Calculations on TaPt2 in Immm (+2.4% shear strain between [100] and [010]) with hybrid DFT (HSE06) yield a lowest optical phonon at the zone centre (negative if imaginary) of 108.0 cm⁻¹.

Calculations on YScInGa in F-43m with DFT (r2SCAN) yield a formation energy of -0.57 eV per atom.

Calculations on YInSTe in R3m with PBEsol on HSE06 bands + SOC yield a hole mobility at 300 K (mean over directions) of 114.7 cm²/(V s), a hole mobility at 300 K (in the basal plane) of 86.99 cm²/(V s) and a hole mobility at 300 K (along c) of 170.3 cm²/(V s).

With DFT (r2SCAN), we obtain for Al2AsSb in R3m, rhombohedral (+3% strain along the [0001] axis, no transverse cell relaxation) a mean distance to the nearest neighbour of 2.551 Å, a shortest distance from Sb to its first shell of neighbours of 2.634 Å and a longest distance from Sb to its first shell of neighbours of 2.724 Å.

Calculations on GaVO4 (gallium vanadate) in Fd-3m, cubic with hybrid DFT (HSE06) yield a formation energy of -2.07 eV per atom.

With hybrid DFT (HSE06), we obtain for tetragonal perovskite strontium hafnate (+2% (001) biaxial strain) a calculated smallest direct gap of 5.670 eV. In experiments on SrHfO3 (Pnma), the band gap is 6.1 eV (film, spectroscopic ellipsometry).

With r2SCAN+D3(BJ), we obtain for SO2 in P212121 (remark: doubtful) a volume of 17.2 Å³ per atom. Measurements on SO2 (Aea2) find a volume of 18.45 Å³/atom (143 K, diffraction).

Calculations on TiMoCN in P4mm, tetragonal with hybrid DFT (HSE06) yield a formation energy of -0.71 eV per atom.